GeO2 (Ima2), +2% uniaxial strain along [100], other dimensions held
functional: r2SCAN
remark: without LO-TO splitting
highest optical phonon frequency at Γ: 985 cm-1
observed: unstrained GeO2 (rutile-type, P42/mnm): highest zone-centre phonon = 873 cm⁻¹ (300 K, micro-Raman spectroscopy)

Ca2MnI6 (P-31m)
functional: rVV10
modulus of rigidity (Hill average): 8.55 GPa
polycrystalline Young's modulus (Hill): 22.04 GPa
elastic tensor component C11: 36.85 GPa
elastic tensor component C12: 11.56 GPa
elastic tensor component C13: 9.59 GPa
elastic tensor component C33: 24.72 GPa

CdLa2Mg (P4/mmm)
functional: PET-OMat-S (machine-learned potential)
volume: 30.8 A^3/atom

ZnHg4Se5 (I-4)
functional: LDA
computed energy band gap: 0.00 eV